Calculated properties

- HfVZrCrN₄ (Pmm2, #25): r²SCAN+rVV10 atomic volume 10.5 A^3/atom
- TaCo5Cu2 (I4/mmm): r²SCAN atomic volume 11.8 A^3/atom
- ordered Hf₀.₅Ti₀.₅MoWO₉ (I4mm, #107): r²SCAN (remark: doubtful: the cells may be in different spin or electronic states, so their differences needn't come from the stated change) atomic volume 14.6 A^3/atom
- ordered Sc₄Se₂.₅S₀.₅ (Immm, #71): r²SCAN atomic volume 21.6 A^3/atom
- HfAu₄ (Fmmm, #69): HSE atomic volume 18.2 A^3/atom
- Sn₂Si₃Ge₂C (Pm, #6): r²SCAN atomic volume 21.2 A^3/atom
- ZrSn₃Se₈ (P2/m, #10): r²SCAN+D3(BJ) atomic volume 26.4 A^3/atom
- tantalum trisulphide (TaS₃) (P2₁/m, #11): r²SCAN+D3(BJ) atomic volume 18.6 A^3/atom; vs experiment: TaS3 (C2/m): volume 19.46 Å³/atom (293 K, diffraction)
- Heusler ScNi₂Ga: GGA-PBEsol atomic volume 13.2 A^3/atom; vs experiment: volume 13.67 Å³/atom (diffraction)
- Ti₉Al₃C₂N (P3̄m1, #164): r²SCAN atomic volume 14.3 A^3/atom
- Ca5Ir3O12 (P-62m): GGA-PBEsol atomic volume 12.0 A^3/atom
- Li2UN2 (P-3m1): PET-OMat-S (machine-learned potential) atomic volume 11.6 A^3/atom